Simulation summary

When cubic perovskite rubidium cobalt fluoride is calculated with r2SCAN+rVV10 (remark: the highest of several; with PBEsol+U's ε∞), the wavenumber of the LO mode at the zone centre is 482 cm-1. When sphalerite-type cadmium selenide is calculated with rVV10, the V/N is 30.0 A^3/atom. In experiments on CdSe (P63mc), the volume is 28.05 Å³/atom (diffraction). When rock-salt YN (Fm-3m) is calculated with rev-vdW-DF2, the heat of formation is -1.92 eV atom⁻¹. Experiment gives it a formation enthalpy of -301 kJ/mol (298 K). We ran DFT (r2SCAN) on L10 HgPt and found that its cohesive energy per atom is 3.07 eV atom⁻¹. When K2O2 (Cmce) is calculated with revPBE+D3, the calculated minimum direct band gap is 2.74 eV. We ran r2SCAN+D3 on CoZr$_{2}$ (No. 140) and found that its Zr spin moment is 0.00 μB and its Co spin moment is 0.78 μB. We ran optB88-vdW on wolframite-type MgWO4 (P2/c) and found that its polycrystalline shear modulus G is 65.3 GPa, its isotropic Young's modulus is 170 GPa, its isotropic Poisson's ratio is 0.301, its second-order elastic constant C$_{11}$ is 218 GPa, its second-order elastic constant C$_{12}$ is 98.4 GPa and its second-order elastic constant C$_{13}$ is 98.4 GPa. We ran SCAN on SiS2-type beryllium chloride and found that its calculated band gap is 7.20 eV.